In experiments on HgGa2Se4 (I-4), the band gap is 1.95 eV (single crystal, photoelectric measurements). defect chalcopyrite mercury gallium selenide (I4̄) (on the r2SCAN+rVV10 structure) was studied in CAM-B3LYP, where its computed energy gap equals 4.26 eV.

Experimentally, Na2IrO3 (C2/m) has a band gap of 0.34 eV (monoclinic layered honeycomb, single crystal, 130 K, angle-integrated photoemission with in-situ potassium deposition). Na2IrO3 (C2/m) was studied in revTPSS, where its computed energy gap equals 0.00 eV.

monoclinic tungsten dioxide was studied in revTPSS, where its computed energy gap equals 0.00 eV.

In experiments on ZnHoCsTe3 (Cmcm), the band gap is 2.12 eV (approximate value). Within DD-r2SCANH, ZnHoCsTe₃ (Cmcm) (on the r2SCAN+rVV10 structure) (remark: 4f levels left out) is found to have a computed energy gap of 2.53 eV.

ZnWO4 (P2/c) was studied in HSEsol, where its computed energy gap equals 4.48 eV.

ZnCa₂Si₂O₇ (P4̄2₁m) was studied in HSE, where its computed energy gap equals 5.89 eV.

In experiments on TaTlS3 (Pnma), the optical gap is 0.78 eV (at an unstated temperature). Within r2SCAN, corrected for spin-orbit coupling, TaTlS₃ (Pnma) is found to have a computed energy gap of 0.73 eV.

Within CAM-B3LYP, ε-tellurium tetraiodide (on the r2SCAN+rVV10 structure) is found to have a computed energy gap of 4.61 eV.

cubic strontium fluoride (on the r2SCAN structure) was studied in an optimally tuned hybrid with spin-orbit coupling, where its computed energy gap equals 12.09 eV.

ScCl3 (R-3) was studied in r2SCANh, where its computed energy gap equals 5.11 eV.

Experimentally, SrBi2Nb2O9 (Cmc21) has a band gap of 3.43 eV (powder, UV-visible absorption edge). strontium bismuth niobate (SrBi₂Nb₂O₉) (Cmc2₁) was studied in HSEsol, where its computed energy gap equals 3.56 eV.

In experiments on BaZrO3 (Pm-3m), the band gap is 4.97 eV (powder, 295 K, diffuse reflectance). cubic perovskite barium zirconate was studied in r2SCAN+D3, where its computed energy gap equals 3.75 eV.